DFT results

formula & symmetry & system & method & result & experiment \\
\hline
ordered Ta$_{0.5}$Nb$_{0.5}$N & Cm, #8 & - & r2SCAN & length of lattice vector a 13.26 Å; cell parameter along the b axis 3.162 Å; c-axis lattice parameter 5.461 Å; density 9.608 g cm⁻³; average nearest-neighbour interatomic distance 1.970 Å; conventional unit-cell parameter β 114.3 degrees & - \\
manganese disulphide & Pnnm, #58 & - & PBE & length of lattice vector a 4.682 Å; cell parameter along the b axis 5.563 Å; c-axis lattice parameter 3.265 Å; density 4.649 g cm⁻³; average nearest-neighbour interatomic distance 2.247 Å; smallest first-neighbour distance of sulfur 2.247 Å & MnS2 (hauerite (pyrite type), Pa-3): density = 3.463 g/cm³ (natural mineral, specific gravity) \\
Mn$_{3}$InSn & Pnma, #62 & - & PBE & length of lattice vector a 7.421 Å; cell parameter along the b axis 5.436 Å; c-axis lattice parameter 8.514 Å & - \\
RuPt & R$\bar{3}$m, #166 & -0.5% (0001) biaxial strain & r2SCAN & length of lattice vector a 2.722 Å; c-axis lattice parameter 13.40 Å; density 17.16 g cm⁻³; average nearest-neighbour interatomic distance 2.722 Å; smallest first-neighbour distance of platinum 2.722 Å; longest Pt bond length in the first coordination shell 2.730 Å & - \\
Cu6Al5 & C2/c & - & PBEsol & length of lattice vector a 10.50 Å; cell parameter along the b axis 6.703 Å; c-axis lattice parameter 9.065 Å; density 5.473 g cm⁻³; average nearest-neighbour interatomic distance 2.444 Å; conventional unit-cell parameter β 100.8 degrees & - \\
TiSn$_{2}$S$_{4}$Se$_{2}$ & P$\bar{3}$m1, #164 & -0.8% (0001) biaxial strain & PBE+D3(BJ) & length of lattice vector a 3.608 Å; c-axis lattice parameter 17.51 Å; density 4.807 g cm⁻³; average nearest-neighbour interatomic distance 2.557 Å; smallest first-neighbour distance of tin 2.569 Å; longest Sn bond length in the first coordination shell 2.668 Å & - \\
RuPd2Co3Si3 & Amm2 & - & PBEsol & length of lattice vector a 3.656 Å; cell parameter along the b axis 10.02 Å; c-axis lattice parameter 5.938 Å; density 8.778 g cm⁻³; average nearest-neighbour interatomic distance 2.308 Å; smallest first-neighbour distance of ruthenium 2.381 Å & - \\
Co3AlF12 & Im-3m & - & PBE+U & length of lattice vector a 7.583 Å & - \\
NiClI & R3m & at 1 GPa & PBE+D3(BJ) & length of lattice vector a 3.680 Å; c-axis lattice parameter 17.62 Å; density 5.327 g cm⁻³; average nearest-neighbour interatomic distance 2.522 Å; smallest first-neighbour distance of iodine 2.643 Å; longest I bond length in the first coordination shell 2.643 Å & - \\
ferroelectric LiTaO3 & R3c & +2% uniaxial strain along [11-20] & PBEsol & length of lattice vector a 5.162 Å; c-axis lattice parameter 13.71 Å; density 7.351 g cm⁻³; average nearest-neighbour interatomic distance 1.950 Å; smallest first-neighbour distance of oxygen 1.921 Å; longest O bond length in the first coordination shell 2.321 Å & unstrained LiTaO3 (R3c): density = 7.4 g/cm³ (single crystal); unstrained LiTaO3 (ferroelectric R3c): a = 5.152, c = 13.777 Å (300 K, hexagonal setting, powder XRD) \\
SnSi$_{5}$C$_{6}$ & Cm, #8 & -0.75% strain applied along the [001] axis & PBE & length of lattice vector a 16.56 Å; cell parameter along the b axis 3.168 Å; c-axis lattice parameter 5.171 Å; density 4.056 g cm⁻³; average nearest-neighbour interatomic distance 1.905 Å; smallest first-neighbour distance of carbon 1.834 Å & - \\
MoCu$_{5}$ & R$\bar{3}$c, #167 & -1.5% (0001) biaxial strain & LDA & length of lattice vector a 4.346 Å; c-axis lattice parameter 25.58 Å; density 9.850 g cm⁻³; average nearest-neighbour interatomic distance 2.486 Å; smallest first-neighbour distance of copper 2.463 Å; longest Cu bond length in the first coordination shell 2.593 Å & - \\
ordered MoS$_{1.5}$Se$_{0.5}$ & Pmn2$_{1}$, #31 & -3% (010) biaxial strain & PBE+D3(BJ) & length of lattice vector a 3.084 Å; cell parameter along the b axis 12.43 Å; c-axis lattice parameter 5.335 Å; density 5.962 g cm⁻³; average nearest-neighbour interatomic distance 2.401 Å; smallest first-neighbour distance of molybdenum 2.374 Å & - \\
ZrNbC$_{2}$ & R$\bar{3}$m, #166 & - & PBE & length of lattice vector a 3.241 Å; c-axis lattice parameter 15.94 Å; density 7.153 g cm⁻³; average nearest-neighbour interatomic distance 2.277 Å & - \\
In$_{2}$YAlN$_{4}$ & C2, #5 & - & r2SCAN & length of lattice vector a 6.919 Å; cell parameter along the b axis 9.832 Å; c-axis lattice parameter 4.892 Å; density 5.667 g cm⁻³; average nearest-neighbour interatomic distance 2.020 Å & - \\
ordered Sr$_{0.5}$Ca$_{0.5}$FeO$_{3}$ & P4/mmm, #123 & - & PBE & length of lattice vector a 5.387 Å; c-axis lattice parameter 3.812 Å; density 5.034 g cm⁻³; average nearest-neighbour interatomic distance 2.061 Å & - \\
TiVC$_{2}$ & R$\bar{3}$m, #166 & - & r2SCAN & length of lattice vector a 2.992 Å; c-axis lattice parameter 14.70 Å; density 5.370 g cm⁻³; average nearest-neighbour interatomic distance 2.105 Å; smallest first-neighbour distance of titanium 2.145 Å; longest Ti bond length in the first coordination shell 2.145 Å & - \\
Co$_{2}$CrO$_{5}$ & Cmcm, #63 & - & PBE+U & length of lattice vector a 3.722 Å; cell parameter along the b axis 9.298 Å; c-axis lattice parameter 9.458 Å & - \\
NiAl$_{7}$ & I4/mmm, #139 & +3.6% (001) biaxial strain & PBEsol & length of lattice vector a 4.062 Å; c-axis lattice parameter 15.28 Å; density 3.260 g cm⁻³; average nearest-neighbour interatomic distance 2.731 Å; smallest first-neighbour distance of nickel 2.685 Å; longest Ni bond length in the first coordination shell 2.872 Å & - \\
Ba3TaTi2O9 & P4/mmm & -1% biaxial strain in the (001) plane & r2SCAN & length of lattice vector a 3.994 Å; c-axis lattice parameter 12.25 Å; density 7.074 g cm⁻³; average nearest-neighbour interatomic distance 2.149 Å; smallest first-neighbour distance of tantalum 1.997 Å; longest Ta bond length in the first coordination shell 1.999 Å & - \\
ordered KTa$_{0.5}$Nb$_{0.5}$O$_{3}$ & R3m, #160 & +1.5% (0001) biaxial strain & PBE & length of lattice vector a 5.801 Å; c-axis lattice parameter 13.94 Å; density 5.493 g cm⁻³; average nearest-neighbour interatomic distance 2.093 Å; smallest first-neighbour distance of oxygen 1.916 Å; longest O bond length in the first coordination shell 2.168 Å & - \\
Ta6NiZn & Pm-3 & - & PBEsol & length of lattice vector a 5.079 Å; density 15.33 g cm⁻³; average nearest-neighbour interatomic distance 2.594 Å & - \\
FePd$_{3}$Cu$_{3}$Al & P$\bar{4}$m2, #115 & +0.8% (001) biaxial strain & PBEsol & length of lattice vector a 3.724 Å; c-axis lattice parameter 7.520 Å; density 9.437 g cm⁻³; average nearest-neighbour interatomic distance 2.612 Å; smallest first-neighbour distance of iron 2.633 Å; longest Fe bond length in the first coordination shell 2.701 Å & - \\
Ag$_{2}$ZnMnF$_{7}$ & Imma, #74 & - & PBE+U & length of lattice vector a 7.422 Å; cell parameter along the b axis 10.59 Å; c-axis lattice parameter 7.937 Å & a = 7.408 Å (on the paper's own axes) \\